Calculated properties

| compound | symmetry | case | theory | remark | result | lab value |
|---|---|---|---|---|---|---|
| LiO3Ru | P21/m, No. 11 | - | DFT (LDA) | doubtful: it includes the strain energy of another functional's geometry | formation energy per atom -1.53 eV per atom | - |
| Ga2Ru | Fddd, No. 70 | at 3 gigapascals | PET-OMat-S (machine-learned potential) | - | lowest optical-branch frequency at the BZ center (negative for an imaginary mode) 76.08 cm-1 | - |
| CoNi5 | Cmmm | on the lattice of CoCu5 | DFT-PBEsol | - | near-Fermi-level density of states (DOS, window half-width ≈ 0.2 eV) 1.492 states/eV per atom; spin polarization near EF -76.85 %; largest atomic spin magnetic moment 1.827 μB | - |
| HfN6Ta5 | P-6m2, No. 187 | - | HISS | - | volume 10.5 Å³ per atom | - |
| titanium(IV) nitride | R-3m, No. 166 | - | DFT-PBEsol | - | lowest optical-branch frequency at the BZ center (negative for an imaginary mode) -46.71 cm-1 | - |
| Ag3Nb | P4/nmm, No. 129 | - | DFT-PBEsol | without LO-TO splitting | top zone-centre optical mode 206 cm-1 | - |
| PdPt5Ta4 | Amm2, No. 38 | - | vdW-DF2 | - | volume 17.8 Å³ per atom | - |
| NaCl-type barium telluride | - | (110)-plane biaxial strain: -1.5% | rev-vdW-DF2 | without LO-TO splitting | top zone-centre optical mode 107 cm-1 | - |
| BiBr2I4Na2Tl | P1, No. 1 | - | DFT-PBEsol | without LO-TO splitting | top zone-centre optical mode 152 cm-1 | - |
| SZO | R-3, No. 148 | - | DFT-PBEsol | - | volume 14.7 Å³ per atom | SrZrO3 (Pnma): volume 13.79 Å³/atom (diffraction) |
| Zr2NbC2 | C2/c | on the lattice of Ta2NbC2 | DFT (r2SCAN) | - | mean NN distance 2.118 angstrom; mean bond length between the Zr site and its 4 nearest neighbours 2.235 angstrom | - |
| Al3CoNiPt | P4mm, No. 99 | - | DFT-PBEsol | - | formation energy per atom -0.73 eV per atom | - |
| rocksalt cadmium sulphide | - | - | hybrid DFT (HSE06) | - | highest Gamma-point phonon wavenumber of the calculated cell 252.6 cm-1 | - |
| Rh7Ti | Fm-3m, No. 225 | (001)-plane biaxial strain: +1% | DFT (LDA) | - | near-Fermi-level density of states (DOS, window half-width ≈ 0.2 eV) 0.844 states/eV per atom; strain energy 3.758 meV/atom; half-trace of the in-plane stress tensor (compression negative) 4.539 GPa | - |
| CaCuIn2 | Cmcm, No. 63 | at 1 gigapascals | DFT-PBEsol | - | lowest optical-branch frequency at the BZ center (negative for an imaginary mode) 70.38 cm-1 | - |
| Cs2GaCl5 | I4mm | - | DFT (r2SCAN) | - | ε(0) 5.1 | - |
| cubic perovskite rubidium magnesium chloride | - | (110)-plane biaxial strain: +1% | DFT-PBEsol | - | lowest optical-branch frequency at the BZ center (negative for an imaginary mode) 61.29 cm-1; average ε∞ 2.899; zero-frequency electronic refractive index (directional average) 1.703 | - |
| Mg5N2Sb2Sr | I4/mmm, No. 139 | - | DFT-PBEsol | - | K0 75 GPa | - |
| MoW | Cmmm, No. 65 | - | DFT-PBEsol | - | formation energy per atom 0.00 eV per atom | - |
| GeSi4Sn3 | Cm, No. 8 | -3% [100] uniaxial strain, lateral dimensions fixed | SevenNet-l3i5 (machine-learned potential) | - | strain energy 7.606 meV/atom; σ_uniaxial (tensile > 0) -3.200 GPa | - |
| L12 Pd3V | - | +2.25% [111] uniaxial strain, lateral dimensions fixed | DFT-PBEsol | not the ground state | net magnetization 0.30 μB/atom | - |
| Sr4SeS2Te | Pmmm | - | DFT-PBEsol | - | polycrystalline shear wave velocity 2.590 km/s; ΘD (elastic) 275.4 K | - |
| CdHg4Se5 | I-4, No. 82 | - | Stillinger-Weber (force field) | - | volume 28.1 Å³ per atom | - |
| scheelite-type zirconium germanate | - | - | hybrid DFT (HSE06) | without LO-TO splitting | top zone-centre optical mode 807 cm-1 | highest zone-centre phonon 802 cm⁻¹ (powder, Raman spectroscopy) |
| Ba2Ag | I4/mmm | - | PET-OMAD-S (machine-learned potential) | without LO-TO splitting | top zone-centre optical mode 88 cm-1 | - |
| Ag3In3Ti2Zn3Zr | Cmm2, No. 35 | - | MACE-MPA-0 (machine-learned potential) | - | polycrystalline shear modulus in the Voigt-Reuss-Hill approximation 29.11 GPa; polycrystalline Young's modulus (Hill) 78.15 GPa; highest Gamma-point phonon wavenumber of the calculated cell 183.9 cm-1; energy of mixing ΔE_mix (reference states: TiAgZnIn and ZrAgZnIn, both in space group P4mm) 4.199 meV/atom; νH 0.342; longitudinal sound speed in the polycrystalline material 3.901 km/s | - |
| AgHfIrSc | F-43m, No. 216 | cell parameters taken from ScHfIrRh | hybrid DFT (HSE06) | - | near-Fermi-level density of states (DOS, window half-width ≈ 0.2 eV) 0.569 states/eV per atom; mean Fermi speed 4.403 10⁵ m/s | - |
| Cu2Pd5Pt | I4/mmm, No. 139 | - | PET-OMat-S (machine-learned potential) | - | K0 171 GPa | - |
| MoTi2Zn | P4/mmm, No. 123 | - | vdW-DF3-opt2 | - | formation energy per atom -0.23 eV per atom | - |
| Ga2AlBSb4 | P-42m | - | hybrid DFT (HSE06) | without LO-TO splitting | top zone-centre optical mode 490 cm-1 | - |
| Ge3Ti2Zn | Amm2, No. 38 | (100)-plane biaxial strain: +2% | DFT-PBEsol | without LO-TO splitting | top zone-centre optical mode 304 cm-1 | - |
| AuGa2Ti | P4/mmm, No. 123 | cell parameters taken from TiAuAl2 | hybrid DFT (HSE06) | - | lowest optical-branch frequency at the BZ center (negative for an imaginary mode) 87.96 cm-1 | - |